DFT results

Compound; Symmetry; Case; Theory; Volume [Å³ per atom]; measured
tetragonal CaTiO3; I4/mcm; -0.75% uniaxial strain along [110]; PBEsol; 11; unstrained CaTiO3 (I4/mcm): volume 11.76 Å³/atom (298 K, diffraction)
BaCoGe₂Pb; No. 107; -; LDA; 21; -
Au₆CoMnPd; No. 8; -; r2SCAN; 16; -
LuAgO2; P63/mmc; -; PBEsol; 15; -
Pd₂Pt₅Zn; No. 139; -; MACE-MPA-0 (machine-learned potential); 15; -
Ba₂CuO₃; No. 71; +3.6% (001) biaxial strain; LDA; 17; -
MnO₈Sc₂Te; No. 65; spins antiparallel between neighbouring (010) planes; r2SCAN; 11; -
C₆F₄I₂; No. 14; -; rVV10; 17; volume 17.39 Å³/atom (180 K, diffraction)
SrPbHgO2Cl2; Cm; -; PBEsol; 21; -
Ag₂AlCaSe₄; No. 23; -; r2SCAN; 24; -
Ba₂S₂Se₂Si; No. 11; -; r2SCAN; 29; -
CuFe₄Sc₅; No. 123; -; PBEsol; 15; -
Cs₃F₆Sc; No. 225; -; PET-MAD-S 1.6 (machine-learned potential); 22; -
β-Cr2N; P-31m; -; PBEsol; 9; volume 9.97 Å³/atom (diffraction)
Ge₃Si; No. 12; uniaxial [100] strain of +1%; MACE-MPA-0 (machine-learned potential); 23; -
O₆PbSc₂Zr; No. 146; -; r2SCAN; 13; -